{"formula": "orthorhombic yttrium nickel rhodium antimonide Y3Ni2RhSb3", "sg": "Imm2, #44", "case": "pH: 1", "xc": "a Pourbaix diagram (r2SCAN, with tabulated energies of ions and oxides)", "aqueous decomposition free energy ΔG_pbx at 0.4 V and pH 1 [eV per atom]": 2.47, "mole fraction of constituent elements other than O and H leached or evolved as gas at 0.4 V, pH 1 [%]": 78, "volume of O-bearing solid corrosion products normalized to the volume of material consumed (pH 1, 0.4 V)": 0.0}